DFT results

Formula, Symmetry, Functional, Calculated band gap [eV], experiment
Y2Ti3O9, Pnma, HSE06 hybrid DFT, 3.88, -
Mg2CdTe3, Cc, r2SCAN meta-GGA, 2.37, -
AlNbO4, I41md, HSE06 hybrid DFT, 3.76, -
AlO(HNO3)13(XeF2)16(NO3)2(OH)·H2O, Cm, HSE06 hybrid DFT, 0.00, -
orthorhombic ordered In0.5Al0.5N, Pna2_1, DD-r²SCANH with spin-orbit coupling, 3.27, "In0.5Al0.5N (alloy, wurtzite, P63mc): optical gap = 2.56 eV (film, sputtered on sapphire, degenerate n-type 10^20-10^21 cm-3, Burstein-Moss shifted)"
K2Ti4O9, C2/m, HSE06 hybrid DFT, 4.81, band gap = 3.54 eV (optical absorption edge)
tetragonal Al2 As1 Bi1, I-42d, HSE06 hybrid DFT, 1.40, -
orthorhombic B1 Ba1 Bi1 O4, Pnma, HSE06 hybrid DFT, 4.98, -
rhombohedral K1 Te2 Y1, R-3m, HSE06 hybrid DFT, 1.98, -
tetragonal Ag1 Cu1 Se4 Sn1 Zn1, I-4, HSE06 hybrid DFT, 0.97, "Ag1 Cu1 Se4 Sn1 Zn1 (alloy, I-4): band gap = 1.12 eV (film)"
monoclinic ordered In0.5Ga0.5Br2, P2/c, G0W0 with spin-orbit coupling, 4.80, -
Hg5Se, C2/m, HSE06 hybrid DFT, 0.00, -
rhombohedral B1 Ca2 Ir1, R3m, HSE06 hybrid DFT, 0.00, -
Zn15SnTa8N24, P1, r²SCANh, 1.58, -
tetragonal Ca1 Cd1 Se2, P-4m2, G0W0 with spin-orbit coupling, 3.03, -
trigonal Mg32 Nb15 O72 Sb1, P3, HSE06 hybrid DFT, 5.30, -